Relaxed structures from a DFT study of H on N's site in AlN (P63mc)

They can include metastable forms and reference structures, such as a clean host or a free molecule. Learned potentials proposed many of the starting structures, and made any amorphous part.

A periodic cell (Al32HN31), relaxed in r2SCAN with forces of up to 0.19 eV/Å left:
64
Lattice="7.7677 2.6908 -4.9791 -1.5535 8.0724 -4.9791 7.7677 2.6908 4.9791" pbc="T T T"
N 4.705 9.88 -8.044
N 7.797 9.859 -8.022
Al 3.136 8.965 -7.441
Al 6.249 8.958 -7.439
N 7.826 6.323 -5.628
N 4.697 6.259 -5.544
N 6.244 8.944 -5.539
N 3.12 8.955 -5.545
N 9.357 8.957 -5.541
N 10.905 11.639 -5.54
Al 7.691 4.532 -5.13
Al 3.139 7.158 -4.96
Al 9.357 7.166 -4.971
Al 4.686 9.837 -4.965
Al 12.457 12.534 -4.971
Al 4.72 4.468 -4.938
Al 6.26 7.135 -4.938
Al 0.014 7.174 -4.94
Al 7.8 9.837 -4.938
Al 10.902 9.852 -4.949
H 6.795 5.054 -3.864
N 1.596 4.484 -3.076
N 9.332 7.132 -3.065
N 3.137 7.16 -3.06
N 12.442 7.165 -3.072
N 4.684 9.833 -3.075
N 13.999 9.862 -3.073
N 4.683 4.46 -3.028
N 10.897 4.465 -3.043
N 6.247 7.173 -3.028
N 7.793 9.855 -3.037
N 10.9 9.853 -3.049
Al 3.131 3.571 -2.457
Al 6.281 3.602 -2.463
Al 7.788 6.215 -2.466
Al 1.587 6.271 -2.464
Al 4.687 6.266 -2.464
Al 10.903 6.256 -2.46
Al 3.131 8.947 -2.464
Al 9.34 8.948 -2.462
Al 6.241 8.96 -2.457
Al 12.458 8.954 -2.466
Al 9.328 3.585 -2.399
N 3.133 3.57 -0.563
N 6.242 3.572 -0.557
N 13.974 6.209 -0.647
N 4.684 6.267 -0.568
N 7.796 6.264 -0.559
N 10.913 6.268 -0.56
N 6.244 8.959 -0.563
N 9.341 8.967 -0.566
N 1.53 0.912 -0.532
N 9.378 3.556 -0.502
Al 3.117 1.785 0.039
Al 4.68 4.474 0.012
Al 7.809 4.462 0.004
Al 10.918 4.474 0.041
Al 6.235 7.167 0.011
Al 9.36 7.171 0.014
N 7.786 4.476 1.918
N 10.899 4.471 1.942
Al 6.222 3.555 2.456
Al 9.34 3.579 2.512
Al 7.802 6.292 2.455

A periodic cell (Al32HN31, charge -2), relaxed in r2SCAN with forces of up to 0.19 eV/Å left:
64
Lattice="7.7677 2.6908 -4.9791 -1.5535 8.0724 -4.9791 7.7677 2.6908 4.9791" pbc="T T T"
N 7.735 9.903 -8.065
N 4.656 9.928 -8.031
Al 3.1 8.992 -7.471
Al 6.192 8.999 -7.454
N 4.642 6.26 -5.551
N 7.743 6.272 -5.63
N 3.103 8.932 -5.58
N 6.187 8.939 -5.558
N 9.304 8.963 -5.582
N 10.875 11.655 -5.549
Al 7.889 4.458 -4.978
Al 6.214 7.136 -4.974
Al 3.094 7.156 -4.968
Al 9.272 7.156 -4.98
Al 7.741 9.838 -4.99
Al 10.847 9.858 -4.972
Al 12.425 12.59 -4.956
Al 4.629 9.815 -4.931
N 10.964 4.436 -3.122
N 1.532 4.498 -3.066
N 4.617 4.462 -3.079
N 3.115 7.148 -3.066
N 6.229 7.12 -3.076
N 9.267 7.223 -3.114
N 7.744 9.833 -3.101
N 10.853 9.879 -3.073
N 13.922 9.884 -3.051
N 12.357 7.158 -3.024
N 4.678 9.817 -3.038
Al 9.216 3.751 -2.59
Al 3.076 3.577 -2.491
Al 4.679 6.233 -2.471
Al 10.742 6.209 -2.478
Al 1.525 6.301 -2.491
Al 3.122 8.938 -2.471
Al 6.229 8.915 -2.477
Al 9.293 8.963 -2.491
Al 12.388 8.955 -2.465
Al 7.762 6.063 -2.421
Al 6.225 3.699 -2.348
H 9.111 5.26 -2.021
N 1.615 0.83 -0.733
N 9.299 3.529 -0.574
N 3.062 3.567 -0.594
N 4.631 6.255 -0.563
N 10.858 6.268 -0.571
N 13.999 6.289 -0.595
N 6.192 8.966 -0.576
N 9.315 8.96 -0.583
N 7.721 6.347 -0.474
N 6.088 3.511 -0.439
Al 7.701 4.478 -0.115
Al 3.09 1.76 -0.014
Al 10.836 4.464 -0.024
Al 12.428 7.15 0.004
Al 6.172 7.186 0.038
Al 9.299 7.173 0.017
Al 7.756 9.87 -0.009
Al 4.585 4.456 0.067
N 7.734 4.475 1.844
N 10.863 4.484 1.872
Al 9.297 3.569 2.396
Al 7.734 6.265 2.439
Al 6.196 3.575 2.471

A periodic cell (Al32HN31, charge -1, atomic moments summing to 0.4 μB), relaxed in r2SCAN with forces of up to 0.18 eV/Å left:
64
Lattice="7.7677 2.6908 -4.9791 -1.5535 8.0724 -4.9791 7.7677 2.6908 4.9791" pbc="T T T"
N 7.747 9.887 -8.054
N 4.654 9.904 -8.044
Al 6.197 8.985 -7.454
N 7.749 6.246 -5.569
N 4.642 6.259 -5.559
N 3.112 8.945 -5.585
N 6.198 8.94 -5.559
N 9.304 8.961 -5.579
N 10.862 11.65 -5.561
Al 7.805 4.43 -4.968
Al 6.204 7.143 -4.965
Al 3.096 7.162 -4.974
Al 9.292 7.164 -4.984
Al 4.648 9.841 -4.966
Al 7.746 9.836 -4.976
Al 10.849 9.855 -4.976
Al 12.412 12.563 -4.965
N 10.949 4.44 -3.13
N 1.521 4.486 -3.058
N 4.603 4.473 -3.09
N 3.109 7.154 -3.073
N 6.215 7.151 -3.069
N 9.273 7.218 -3.116
N 12.37 7.151 -3.051
N 4.67 9.843 -3.064
N 7.747 9.848 -3.082
N 10.856 9.87 -3.077
N 13.937 9.873 -3.048
Al 3.073 3.576 -2.49
Al 6.205 3.673 -2.461
Al 9.3 3.681 -2.53
Al 4.668 6.249 -2.478
Al 10.76 6.216 -2.486
Al 1.535 6.288 -2.488
Al 3.122 8.944 -2.487
Al 6.216 8.941 -2.478
Al 9.298 8.967 -2.489
Al 12.393 8.95 -2.475
Al 10.868 11.669 -2.496
Al 7.765 6.173 -2.421
H 9.047 5.221 -2.079
N 1.581 0.858 -0.659
N 9.288 3.535 -0.572
N 3.081 3.568 -0.594
N 4.635 6.262 -0.572
N 10.844 6.263 -0.579
N 13.968 6.271 -0.588
N 6.192 8.967 -0.575
N 9.311 8.959 -0.581
N 6.165 3.556 -0.538
N 7.716 6.319 -0.493
Al 3.108 1.766 -0.021
Al 4.619 4.464 0.031
Al 7.733 4.485 -0.024
Al 10.838 4.463 -0.012
Al 6.171 7.182 0.036
Al 9.293 7.17 0.02
Al 12.402 7.156 -0.004
Al 7.756 9.863 0.003
N 7.736 4.473 1.891
N 10.857 4.478 1.887
Al 9.3 3.572 2.446
Al 6.184 3.573 2.485
Al 7.734 6.263 2.483

A periodic cell (Al32HN31, charge +1, atomic moments summing to 0.4 μB), relaxed in r2SCAN with forces of up to 0.17 eV/Å left:
64
Lattice="7.7677 2.6908 -4.9791 -1.5535 8.0724 -4.9791 7.7677 2.6908 4.9791" pbc="T T T"
N 4.698 9.876 -8.054
N 7.798 9.854 -8.035
Al 3.131 8.956 -7.445
Al 6.246 8.968 -7.447
N 4.68 6.269 -5.555
N 7.788 6.308 -5.585
N 3.126 8.963 -5.55
N 6.239 8.963 -5.55
N 9.348 8.954 -5.551
N 10.902 11.647 -5.551
Al 7.731 4.507 -5.195
Al 4.669 4.481 -4.968
Al 0.016 7.165 -4.954
Al 3.125 7.167 -4.964
Al 6.223 7.172 -4.968
Al 9.351 7.167 -4.977
Al 4.684 9.85 -4.969
Al 10.894 9.857 -4.963
Al 12.452 12.538 -4.977
Al 7.798 9.83 -4.934
H 7.196 4.815 -3.481
N 1.575 4.474 -3.075
N 4.669 4.478 -3.063
N 10.903 4.467 -3.056
N 9.333 7.142 -3.074
N 3.127 7.166 -3.064
N 6.227 7.174 -3.063
N 12.432 7.168 -3.072
N 4.682 9.855 -3.075
N 10.895 9.857 -3.062
N 13.992 9.869 -3.072
N 7.79 9.848 -3.039
Al 3.117 3.576 -2.468
Al 6.169 3.553 -2.457
Al 1.586 6.261 -2.472
Al 4.672 6.274 -2.475
Al 7.778 6.337 -2.457
Al 10.893 6.255 -2.467
Al 3.14 8.953 -2.472
Al 6.231 8.969 -2.468
Al 9.346 8.958 -2.466
Al 12.447 8.96 -2.477
Al 9.425 3.53 -2.373
N 3.129 3.575 -0.572
N 6.245 3.591 -0.582
N 13.967 6.249 -0.607
N 4.677 6.271 -0.579
N 7.782 6.253 -0.582
N 10.894 6.262 -0.571
N 6.238 8.959 -0.572
N 9.338 8.96 -0.572
N 1.548 0.902 -0.545
N 9.379 3.556 -0.494
Al 3.125 1.787 0.025
Al 4.671 4.487 0.012
Al 7.808 4.463 0.02
Al 10.923 4.479 0.045
Al 6.219 7.168 0.013
Al 9.348 7.167 0.01
N 7.781 4.479 1.938
N 10.904 4.477 1.94
Al 6.208 3.57 2.468
Al 9.35 3.573 2.496
Al 7.782 6.295 2.468

A periodic cell (Al32HN31, charge +1, atomic moments summing to 0.4 μB), relaxed in r2SCAN with forces of up to 0.15 eV/Å left:
64
Lattice="7.7677 2.6908 -4.9791 -1.5535 8.0724 -4.9791 7.7677 2.6908 4.9791" pbc="T T T"
N 4.646 9.841 -8.055
N 7.753 9.899 -8.029
Al 3.089 8.952 -7.45
Al 6.209 8.971 -7.442
N 4.65 6.273 -5.556
N 3.099 8.967 -5.558
N 9.31 8.96 -5.553
N 10.861 11.646 -5.557
N 7.757 6.255 -5.526
N 6.216 8.955 -5.547
Al 7.675 4.446 -5.082
Al -0.017 7.177 -4.954
Al 3.101 7.176 -4.961
Al 6.2 7.162 -4.96
Al 9.319 7.17 -4.966
Al 4.662 9.859 -4.991
Al 10.863 9.856 -4.966
Al 12.411 12.531 -4.977
Al 7.764 9.844 -4.941
N 1.52 4.484 -3.052
N 4.595 4.486 -3.08
N 10.932 4.49 -3.072
N 6.226 7.149 -3.055
N 3.104 7.171 -3.062
N 9.339 7.201 -3.069
N 12.422 7.177 -3.087
N 4.678 9.856 -3.093
N 10.873 9.864 -3.067
N 13.975 9.873 -3.054
N 7.767 9.862 -3.042
H 8.313 4.754 -2.761
Al 6.1 3.544 -2.53
Al -0.022 3.584 -2.471
Al 3.064 3.581 -2.465
Al 1.552 6.274 -2.469
Al 4.651 6.27 -2.471
Al 10.88 6.279 -2.476
Al 3.144 8.961 -2.478
Al 6.214 8.967 -2.472
Al 9.331 8.987 -2.461
Al 12.423 8.966 -2.479
Al 9.492 3.558 -2.389
Al 7.808 6.396 -2.413
N 3.101 3.583 -0.572
N 6.231 3.597 -0.636
N 13.911 6.236 -0.624
N 4.654 6.277 -0.578
N 7.757 6.277 -0.554
N 10.848 6.27 -0.576
N 6.208 8.963 -0.572
N 9.308 8.973 -0.56
N 1.518 0.908 -0.536
N 9.327 3.574 -0.536
Al 3.104 1.795 0.013
Al 4.656 4.487 -0.005
Al 7.768 4.481 0.021
Al 10.882 4.488 0.039
Al 6.193 7.175 0.029
Al 9.316 7.18 0.032
Al 12.393 7.174 -0.001
N 7.751 4.478 1.926
N 10.859 4.48 1.934
Al 6.186 3.569 2.463
Al 9.308 3.582 2.512
